Computed values

With r2SCAN+SOC, we obtain for L12 PaIr3 a volume of 16.8 Å³ per atom. Measurements on it find a volume of 16.57 Å³/atom (diffraction). Calculations on pyrochlore Lu2Hf2O7 with r²SCAN yield a lattice constant a of 10.36 Å, a density of 9.774 g/cm³ and a mean distance to the nearest neighbour of 2.111 Å. When Lu2Hf2O7 (defect-fluorite, Fm-3m) is measured, the density is 9.95 g/cm³. Calculations on Mn3Co5 (Im-3m) with PET-OMat-S (machine-learned potential) yield a bulk modulus of 154 GPa. With LAK, we obtain for W3C (Pnma) (-1.6% biaxial strain in the (010) plane) a density of states within about 0.4 eV of the Fermi level of 0.374 states/eV per atom.